Simulation summary

At the HSE level, triclinic LiAs3Se5 [No. 2] shows a computed band gap of 0.66 eV. According to r²SCAN, rhombohedral NiCuF6 [No. 148] has a computed band gap of 0.00 eV. According to HSE, orthorhombic PdI2Br2 [No. 65] has a computed band gap of 0.00 eV. At the HSE level, alpha-ZrNI [Pmmn] shows a computed band gap of 2.16 eV. According to HSEsol, rhombohedral Mg2Cu2Se2S [No. 160] has a computed band gap of 1.72 eV. At the HSE level, orthorhombic ZnK2O2 [No. 72] shows a computed band gap of 3.62 eV. At the r²SCAN level, arsenopyrite-type RuSbTe shows a computed band gap of 0.94 eV. When it is measured, the band gap is 0.5 eV. At the HSE level, monoclinic AuCs3O3 [No. 12] shows a computed band gap of 3.31 eV. At the HSE level, orthorhombic Mn2LiNaCl6 [No. 18] shows a computed band gap of 5.33 eV. According to HSE, tetragonal TlNaO [No. 129] has a computed band gap of 0.92 eV. At the HSE level, cubic RuTe2 shows a computed band gap of 0.70 eV. In experiments on RuTe2 (Pa-3), the band gap is 0.39 eV (single crystal, optical absorption). At the r²SCAN level, Sn5GeAs4 [P3m1] shows a computed band gap of 0.00 eV. According to HSE, rhombohedral TaTlN2 [No. 166] has a computed band gap of 0.48 eV. At the HSE level, monoclinic TiAs2S5 [No. 5] shows a computed band gap of 0.73 eV. At the HSE level, triclinic PdSe6I2 [No. 2] shows a computed band gap of 1.22 eV. According to HSE, tetragonal LuNaF4 [No. 141] has a computed band gap of 9.04 eV. At the HSE level, Nb2Rh2GaSb [I-42d] shows a computed band gap of 0.90 eV. At the r²SCAN+U level, triclinic Fe2CuF6 [No. 2] shows a computed band gap of 0.28 eV. At the r²SCAN level, monoclinic KC2N3 [No. 8] shows a computed band gap of 3.24 eV. At the HSE level, orthorhombic BaCsCl3 [No. 62] shows a computed band gap of 6.70 eV. At the HSE level, tetragonal ordered Na2Se0.75S0.25 [No. 139] shows a computed band gap of 3.11 eV. According to GW (G0W0 from r²SCAN), rhombohedral K3B13H16 [No. 146] has a computed band gap of 8.32 eV. At the HSE06+D3 level, monoclinic Pd3RbO6 [No. 8] shows a computed band gap of 2.00 eV. At the r²SCAN0 level, ScO(OH) [Pmn21] shows a computed band gap of 7.48 eV. According to HSE, PdF4 [Fdd2] has a computed band gap of 2.98 eV. According to HSE, orthorhombic Bi2O3 [No. 62] has a computed band gap of 3.74 eV. As measured, Bi2O3 (α) has a band gap of 2.85 eV (indirect). According to DD-r²SCANH with spin-orbit coupling, RbGeO(PO4) [Pna21] has a computed band gap of 7.63 eV. According to HSE, orthorhombic ScYS3 [No. 62] has a computed band gap of 2.76 eV. At the G0W0 with spin-orbit coupling level, 2H delafossite AlAuO2 shows a computed band gap of 1.83 eV. At the HSEsol level, triclinic Sn2TlCsSe6 [No. 1] shows a computed band gap of 1.74 eV. At the r²SCAN level, Bi4Si3O12 [I-43m] shows a computed band gap of 4.44 eV. As measured, Bi4Si3O12 (I-43d) has an optical gap of 4.35 eV (single crystal, transmission cut-off wavelength). At the r²SCAN+rVV10 level, rhombohedral TiMn3O6 [No. 146] shows a computed band gap of 0.81 eV.